PbFCl-type CaBrF (space group P4/nmm)
functional: HSE06 hybrid DFT
calculated Eg: 6.4 eV

TlNbOBr4 (space group C2, monoclinic)
functional: vdW-DF3-opt2
exfoliation energy (E_exf): 16.4 meV/Å^2

Na2RhAs (space group Cmcm, orthorhombic)
functional: r2SCAN meta-GGA
formation energy: -0.3 eV per atom

Co4P (space group P-421c)
functional: r2SCAN meta-GGA
volume per atom: 11 Å^3/atom

CrO(SO4) (space group Cm, monoclinic)
functional: r2SCAN+U
volume per atom: 12 Å^3/atom

FeVSbO6 (space group P42nm)
functional: r2SCAN meta-GGA
net magnetization: 0.0 μB per atom

Pt3B2 (space group Pbcn, orthorhombic)
functional: r2SCAN meta-GGA
volume per atom: 12 Å^3/atom

Cu(OH)F (space group P2_1, monoclinic)
functional: constrained RPA (on PBEsol's bands without spin)
on-site Coulomb repulsion U in the frontier d bands from constrained RPA: 1.8 eV
cRPA U/W ratio of the frontier d bands: 1.24
ion-to-ion electron-transfer cost over the orbitals' spread due to hopping: 1.47

Cs2CaBr4 (space group I4/mmm, tetragonal), no spin
functional: r2SCAN+rVV10
density: 3.68 g cm⁻³
cohesive energy: 3.58 eV per atom

NaBe2(BO3)F2 (space group R32, rhombohedral)
functional: HSE06 hybrid DFT
calculated Eg (direct): 8.38 eV

Cs2TiO2S (space group Cmcm)
functional: r2SCANh
net magnetization: 0.0 μB per atom

HfTa4C5 (space group I4/m, tetragonal)
functional: r2SCAN meta-GGA
compression modulus: 322 GPa

KMgBi (space group P4/nmm, tetragonal)
functional: r2SCAN+rVV10
density: 4.57 g cm⁻³
signed distance to the hull of all other phases (positive above): -156 meV/atom
cohesive energy: 2.38 eV per atom

(PHF2)(PF3) (space group P1, triclinic)
functional: r2SCAN+D4
net magnetization: 0.0 μB per atom

LaCeNi2P2 (space group P-3m1, trigonal)
functional: r2SCAN meta-GGA
largest site-resolved magnetic moment: 0.69 μ_B
magnetization: 0.10 T
Fermi-level spin polarization magnitude: 41 %
magnetic energy difference ΔE = E_other − EFM (lowest-energy other order): 1 meV per magnetic atom

In4SnTeS4 (space group R3m, rhombohedral)
functional: r2SCAN+rVV10
density: 4.86 g cm⁻³
signed distance to the hull of all other phases (positive above): 55 meV/atom
cohesive energy: 3.46 eV per atom

Sr2MnO3Cl (space group P4/nmm, tetragonal)
functional: DFT (PBE)
volume per atom: 16 Å^3/atom
measured: volume 15.54 Å³/atom (diffraction)

Sr4SiI4 (space group P2_1/m, monoclinic)
functional: HSE06 under pressure (with r2SCAN+rVV10's cells and pressures)
HSE06 volume deformation potential of the minimum direct band gap: 1.40 eV

Na2BeB2O5 (space group Fdd2, orthorhombic)
functional: r2SCAN meta-GGA
formation energy: -2.5 eV per atom

NH3S2Cl2 (space group P1, triclinic)
functional: r2SCAN+D4
density: 1.81 g cm⁻³
signed distance to the hull of all other phases (positive above): 113 meV/atom

K2Pb2TeSe2 (space group Fdd2, orthorhombic)
functional: r2SCAN+rVV10
volume per atom: 32 Å^3/atom

YbMgO2 (space group R-3m, rhombohedral)
functional: DFT-LDA
net magnetization: 0.0 μB per atom

Li3LuO3 (space group P2_1/c, monoclinic)
functional: HSEsol
calculated Eg (direct): 6.50 eV
density: 5.87 g cm⁻³
signed distance to the hull of all other phases (positive above): 17 meV/atom

Tl2Pb(SeO4)2 (space group R-3m, rhombohedral)
functional: HSE06 hybrid DFT
calculated Eg: 4.9 eV

K2LiAlH6 (space group Fm-3m)
functional: r2SCAN meta-GGA
volume per atom: 12 Å^3/atom

Li2YBiI6 (space group P2_1/m, monoclinic)
functional: r2SCAN+D4
density: 4.70 g cm⁻³
signed distance to the hull of all other phases (positive above): 54 meV/atom

Sr2NI (space group R-3m)
functional: DFT (PBE)
density: 4.79 g cm⁻³
cohesive energy: 3.54 eV per atom

scheelite-type CsTcO4
functional: r2SCANh
volume per atom: 21 Å^3/atom

CsCu3Si4O12 (space group C2/m, monoclinic)
functional: r2SCAN meta-GGA
volume per atom: 13 Å^3/atom

Cs2TlBiBr6 (space group C2/m, monoclinic)
functional: r2SCAN meta-GGA
formation energy: -1.4 eV per atom

Cu5Ni3O8 (space group R-3m, rhombohedral)
functional: r2SCAN meta-GGA
net magnetization: 0.1 μB per atom

BaHAt (space group P4/nmm, tetragonal)
functional: r2SCAN+rVV10
density: 6.43 g cm⁻³
signed distance to the hull of all other phases (positive above): -50 meV/atom